{"compound": "K2HgGeI6", "space_group": "R3", "method": "hybrid DFT (HSE06)", "computed widest DOS gap near the Fermi level E_F [eV]": 2.863, "computed highest occupied to lowest unoccupied eigenvalue gap [eV]": 2.863}
{"compound": "ordered Mg0.25Cd0.25Zn0.5S", "space_group": "I-42m", "system": "Hg replacing Zn (Hg_Zn), 1/8 substitution", "method": "hybrid DFT (HSE06)", "remark": "doubtful: it includes the strain energy of another functional's geometry", "substitution energy E_sub [eV]": 1.46}
{"compound": "Hf3ZnO", "space_group": "Cmcm", "system": "(110) surface, 9.6 Å film", "method": "hybrid DFT (HSE06)", "remark": "doubtful: it includes the strain energy of another functional's geometry", "surface formation energy [J/m²]": 2.06}
{"compound": "PtSnMoS6 (platinum tin molybdenum sulfide)", "space_group": "P312", "system": "freestanding sheet, thickness of 3 layers", "method": "r2SCAN+rVV10", "computed band-gap energy [eV]": 0.17}
{"compound": "CoNi2InSb (cobalt nickel indium antimonide)", "space_group": "P-6m2", "system": "neutral vacancy on the Sb sublattice (V_Sb), vs. pure elements, 30 atoms/cell", "method": "AM05", "remark": "doubtful: it includes the strain energy of another functional's geometry", "E_f [eV]": 2.57}
{"compound": "intermetallic Ti3Fe4Ga", "space_group": "P4/mmm", "system": "neutral vacancy on the Fe sublattice (V_Fe) (14-fold site), 32-atom host supercell", "method": "DFT (r2SCAN)", "remark": "doubtful: a label or description may not fit the structure that was computed", "average DOS within approximately ±0.4 eV of the Fermi level [states/eV per atom]": 0.622}
{"compound": "In3Al2NP4", "space_group": "Cm", "method": "DFT (r2SCAN)", "formation energy [eV per atom]": -0.46}
{"compound": "Ta2MoAlN2 (tantalum molybdenum aluminum nitride)", "space_group": "P4/nmm", "system": "Fe replacing Al (Fe_Al), 1/8 substitution", "method": "DFT-PBEsol", "average DOS within approximately ±0.4 eV of the Fermi level [states/eV per atom]": 0.313}
{"compound": "LaTaN2O", "space_group": "Pmc21", "system": "neutral Ta vacancy, 40-atom cell", "method": "DFT (r2SCAN)", "net μ_spin per cell [Bohr magnetons]": 5, "highest spin magnetic moment among all atomic sites [Bohr magnetons]": 0.954}
{"compound": "VMn2As (vanadium manganese arsenide)", "space_group": "Fm-3m", "method": "DFT-PBEsol", "computed band-gap energy [eV]": 0.00}
{"compound": "Hf3C2", "space_group": "R-3m", "method": "DFT (r2SCAN)", "formation energy [eV per atom]": -0.94}
{"compound": "RbMgSbBr6", "space_group": "P312", "system": "Cl replacing Br (Cl_Br), dopant: Cl, 2.78%", "method": "hybrid DFT (HSE06)", "lattice constant a [Å]": 7.128, "unit-cell parameter c [Å]": 7.711, "⟨d⟩ from the doped site to its 2 NNs [Å]": 2.602, "relative variation of the volume per atom [%]": -0.400}
{"compound": "intermetallic RuNi5(010) surface", "space_group": "Pmmn", "system": "11.2 Å thick film", "method": "HISS", "magnetization M [μB per atom]": 1.11}
{"compound": "intermetallic Nb2CrFe3", "space_group": "P63/mmc", "method": "DFT (r2SCAN)", "remark": "doubtful", "lattice constant a [Å]": 4.888, "unit-cell parameter c [Å]": 7.983}
{"compound": "Hf3NbS8 (hafnium niobium sulfide)", "space_group": "P-3m1", "system": "Br replacing S (Br_S) (site 3 of 4), 1/24 substitution", "method": "DFT (r2SCAN)", "average DOS within approximately ±0.4 eV of the Fermi level [states/eV per atom]": 0.310}
{"compound": "Zr3O (zirconium oxide)", "space_group": "P6322", "system": "(11-20)-oriented surface, 8.4 Å thick film", "method": "hybrid DFT (HSE06)", "average DOS within approximately ±0.2 eV of the Fermi level [states/eV per atom]": 0.740}
{"compound": "intermetallic V2MoMn", "space_group": "P4/mmm", "system": "Cu replacing Mn (Cu_Mn), 1/8 substitution", "method": "r2SCAN+rVV10", "average DOS within approximately ±0.4 eV of the Fermi level [states/eV per atom]": 0.652}
{"compound": "filled skutterudite ThPt4Ge12", "system": "Au replacing Pt (Au_Pt), 1/8 substitution", "method": "DFT (r2SCAN)", "average DOS within approximately ±0.4 eV of the Fermi level [states/eV per atom]": 0.404}
{"compound": "intermetallic Sr4AuZn3", "space_group": "Pmm2", "system": "neutral vacancy on the Zn sublattice (V_Zn) (site 3 of 3), 32-atom host supercell", "method": "hybrid DFT (HSE06)", "average DOS within approximately ±0.4 eV of the Fermi level [states/eV per atom]": 0.667}
{"compound": "ZrCoSi (zirconium cobalt silicide)", "space_group": "Pnma", "system": "Ta replacing Zr (Ta_Zr), 1/8 substitution", "method": "DFT (r2SCAN)", "average DOS within approximately ±0.4 eV of the Fermi level [states/eV per atom]": 0.640}
{"compound": "MgZn5STe5", "space_group": "Pm", "method": "DFT-PBEsol", "formation energy [eV per atom]": -0.52}
{"compound": "NbWSe3Te", "space_group": "P3m1", "system": "Sb replacing Te (Sb_Te) (site 2 of 2), 1/6 substitution", "method": "rVV10", "average DOS within approximately ±0.4 eV of the Fermi level [states/eV per atom]": 0.571}
{"compound": "2H-niobium ditelluride", "method": "rVV10", "volume [Å3/atom]": 27.7, "expt.": "NbTe2 (C2/m): volume = 26.20 Å³/atom (diffraction)"}
{"compound": "HfZrW2C4", "space_group": "C2/m", "system": "(010) surface, 6.3 Å film", "method": "DFT-PBEsol", "workfunction [eV]": 3.89}
{"compound": "InGaAlP3 (indium gallium aluminum phosphide)", "space_group": "Cc", "system": "(010)-oriented surface, 11.9 Å thick film", "method": "HISS", "computed band-gap energy [eV]": 2.27}
{"compound": "CdSnO2 (cadmium tin oxide)", "space_group": "Pm", "system": "neutral vacancy on the O sublattice (V_O) (site 2 of 6), vs. pure elements, 24 atoms/cell", "method": "vdW-DF2", "E_f [eV]": 3.33}
{"compound": "dihafnium sulfide(10-11) surface", "space_group": "P63/mmc", "system": "8.4 Å thick film", "method": "DFT-PBEsol", "workfunction [eV]": 4.14}
{"compound": "CdSe", "space_group": "Fm-3m", "system": "Nb substituting for Cd, 1 in 16", "method": "hybrid DFT (HSE06)", "average DOS within approximately ±0.4 eV of the Fermi level [states/eV per atom]": 0.273}
{"compound": "intermetallic Co2Pd2Ni5", "space_group": "C2/m", "method": "PBEsol+DMFT", "largest long-lived d-shell local moment in the paramagnetic state [Bohr magnetons]": 1.493, "max. instantaneous d moment [Bohr magnetons]": 1.837, "quasiparticle mass renormalization": 3.223}
{"compound": "Zr4InSiC2", "space_group": "P-6m2", "method": "DFT-PBEsol", "incompressibility [GPa]": 143}
{"compound": "Pd12AgSn3", "space_group": "P4/mmm", "method": "hybrid DFT (HSE06)", "average DOS within approximately ±0.4 eV of the Fermi level [states/eV per atom]": 0.452}
{"compound": "4Hb-tantalum diselenide", "system": "Bi replacing Ta (Bi_Ta) (site 1 of 2), 1/16 substitution", "method": "HISS", "remark": "doubtful: the cells may differ in a second way, such as a distortion that only some of them made, so their differences needn't come from the stated change", "average DOS within approximately ±0.4 eV of the Fermi level [states/eV per atom]": 0.353}